DFT results

In₅SnSb₃Te [#1] | QSGW | calculated VBM–CBM gap 0.3 eV
LiYS₂ [#166] | DD-r2SCANH with spin-orbit coupling | calculated VBM–CBM gap 3.5 eV
PrGaTe₂ [#26] | HSE (remark: 4f levels left out) | calculated VBM–CBM gap 0.0 eV
ScGaO₃ [#148] | DD-RSH-CAM with spin-orbit coupling | calculated VBM–CBM gap 7.5 eV
TaSbO₄ [#52] | r2SCANh | calculated VBM–CBM gap 4.1 eV; vs expt.: TaSbO4 (Pna21): band gap = 3.7 eV (powder, diffuse reflectance)
BaSrCeBiO₆ [#2] | HSE | calculated VBM–CBM gap 1.2 eV
CdGa4Sb4S [R3m] | HSE06+D3 | calculated VBM–CBM gap 0.9 eV
Ni₂Pt₇ [#162] | r²SCAN | calculated VBM–CBM gap 0.0 eV
Ba₃CdO₄ [#167] | TASK | calculated VBM–CBM gap 2.7 eV
PrCdPO [#166] | HSE (remark: 4f levels left out) | calculated VBM–CBM gap 2.0 eV
BrF₅ [#36] | HSE06+D3 | calculated VBM–CBM gap 5.8 eV
spinel CdAl2S4 [Fd-3m] | r²SCAN | calculated VBM–CBM gap 3.0 eV; vs expt.: CdAl2S4 (I-4): band gap = 3.82 eV (single crystal, 295 K, transmittance and reflectance)